* rubidium aluminate (space group Pna2$_1$), (010) surface plane, 8.0 Å thick film: PBE computed smallest direct gap 2.759 eV
* Al$_3$Sb$_2$P (space group I$\bar{4}$m2), (100) surface plane, 4.2 Å thick film: HSE06 computed smallest direct gap 1.911 eV
* Cd$_2$In$_2$O$_5$ (space group P$\bar{3}$m1), freestanding sheet, number of layers: 1: vdW-DF-cx computed smallest direct gap 0.960 eV
* GaAl$_2$PAs$_2$ (space group I$\bar{4}$m2), (100) surface plane, 6.0 Å thick film: HSE06@PBE computed smallest direct gap 1.311 eV
* GeSiN$_2$O (space group P2$_1$), (001) surface plane, 4.8 Å thick film: PBEsol computed smallest direct gap 2.807 eV
* zinc-blende cadmium selenide, (110) surface plane, 10.7 Å thick film: PBE+D3(BJ) computed smallest direct gap 1.263 eV; vs observed: bulk CdSe (zincblende, F-43m): band gap 1.7 eV (300 K)
* YTeF (space group P4/nmm), (100) surface plane, 8.1 Å thick film: LDA computed smallest direct gap 1.337 eV
* wurtzite gallium phosphide (space group P6$_3$mc), (11$\bar{2}$0) surface plane, 3.8 Å thick film: RPBE+D3 computed smallest direct gap 2.120 eV; vs observed: GaP (P63mc): band gap 2.19 eV (nanostructure, film, 10 K, photoluminescence excitation)